Formula; Symmetry; Theory; Volume [Å³ per atom]; lab value
Ru2B3; P63/mmc; r2SCAN; 9.3; volume 9.36 Å³/atom (diffraction)
RbAu₃Tl; Cmcm, no. 63; r2SCAN; 33.8; -